Compound & Space group & System & Theory & Result & measured \\
\hline
Sb$_{2}$Se$_{2}$Te & - & atomically thin sheet, uniaxial strain ε$_{yy}$ = +2.25%, y in-plane and ⊥ shortest lattice vector & r²SCAN & mean distance to the nearest neighbour 2.875 Å; height between the outermost atoms 7.080 Å; shortest distance from Sb to its first shell of neighbours 2.805 Å; longest distance from Sb to its first shell of neighbours 3.169 Å; transverse strain in the plane -0.661 % & - \\
rhombohedral Nb$_{4}$VC$_{5}$ & R$\bar{3}$m & - & GGA-PBEsol & formation energy -0.59 eV/atom & - \\
tetragonal PbTi$_{2}$SnO$_{6}$ & P4/mmm & - & GGA-PBEsol & elastic constant C13 126.7 GPa; elastic constant C33 319.2 GPa; elastic constant C44 95.13 GPa & - \\
tetragonal TmVO$_{4}$ & I4$_{1}$/amd & -2% uniaxial strain parallel to [110] & PET-OMat-S (machine-learned potential) & volume 13.3 Å³/atom & unstrained TmVO4 (I41/amd): volume = 12.66 Å³/atom (diffraction) \\
orthorhombic Mg$_{4}$HgO$_{5}$ & Immm & - & GGA-PBE & mean electron effective mass 0.33 m_e & - \\
4H-SiC & P63mc & -1.6% biaxial strain in the (0001) plane & GGA-PBE & volume 10.2 Å³/atom & unstrained SiC (R3m): volume = 10.33 Å³/atom (diffraction) \\
tetragonal Gd$_{5}$Zn$_{2}$Sn & I4/mcm & - & PBE+U & volume 27.5 Å³/atom & - \\
In5AlN6 & P-4m2 & +1.5% biaxial strain in the (001) plane & PET-OMAD-S (machine-learned potential) & energy relative to the unstrained cell 2.804 meV/atom; mean in-plane stress, positive in tension 1.981 GPa & - \\